PBEsol gives Bi substituting for Ge (site 5 of 6) in SiGe (space group P3m1) (1 in 18) a lattice constant a of 3.957 Å, a lattice constant c of 19.34 Å, a mean distance from the doped site to its 4 nearest neighbours of 2.673 Å and a change in volume per atom of 1.939 %.
PBEsol gives an isolated sheet of BiSbSTe2 (remark: doubtful) an ionization potential of 4.9 eV.
MACE-MPA-0+D3(BJ) (machine-learned potential) gives Cs2Pb2Br3Cl3 (space group Fmmm, no. 69) a shear modulus (Hill average) of 9.59 GPa, a Young's modulus (Hill average) of 25.17 GPa, a highest zone-centre vibration of the computed cell of 242.1 cm⁻¹, a Poisson's ratio (Hill average) of 0.312, a longitudinal speed of sound in a polycrystal of 2.847 km/s and a transverse speed of sound in a polycrystal of 1.486 km/s.
In experiments on GaS (P63/mmc), the volume is 21.57 Å³/atom (diffraction). PET-OMAD-S+D3(BJ) (machine-learned potential) predicts that GaS (space group R3m, no. 160) has a volume of 20 Å³ per atom.
PET-OMat-S (machine-learned potential) predicts that a neutral Co vacancy in PtCo2Si6 (space group Immm) (36-atom cell, from the pure elements) has a formation energy of 2.8 eV.
SCAN predicts that Bi2Nb2Te3Se5 (space group Pm) (remark: doubtful: it includes the strain energy of another functional's geometry) has an energy of mixing from BiNbTe4 and BiNbSe4 in the Pmn21 structure of 0.819 meV/atom.
PBE predicts that ScIn2GaO6 (space group R3, no. 146) has an elastic Debye temperature of 480.5 K.
PET-OMat-S (machine-learned potential) predicts that the (10-10) face of LaY (space group R-3m, no. 166) (6.4 Å thick layer) has a surface energy of 0.8 J/m².
EAM (force field) gives the (111) face of L12 AuPd3 (6.8 Å thick layer) a surface energy of 1.4 J/m².
PBE predicts that RbNaH2O2 (space group Pm, no. 6) has a mean electronic relative permittivity of 2.201 and a long-wavelength refractive index (mean over directions) of 1.484.
r2SCAN predicts that a (11-20) film of InGaNAs (about 7 Å thick (on the ordered crystal's own axes), with Sb for the outermost As) has an electron affinity of 4.4 eV.
WC predicts that the (111) face of L12 PdCu3 (8.6 Å thick layer) has a density of states within about 0.2 eV of the Fermi level of 0.324 states/eV per atom.
PET-OMat-S (machine-learned potential) gives CoSBr (space group Pmmn, no. 59) (remark: doubtful: it includes the strain energy of another functional's geometry) a formation energy of -0.5 eV per atom.
r2SCAN gives the (110) face of MgAgAs-type ScAuSn (11.5 Å thick layer) a surface energy of 1.4 J/m².
vdW-DF-C09 gives Ba3GaN3 (space group P63/m, no. 176) a calculated smallest direct gap of 0.496 eV.
r2SCAN predicts that the neutral oxygen self-interstitial in theta-Al2O3 (30-atom supercell, O-rich conditions) has a formation energy of 2.4 eV.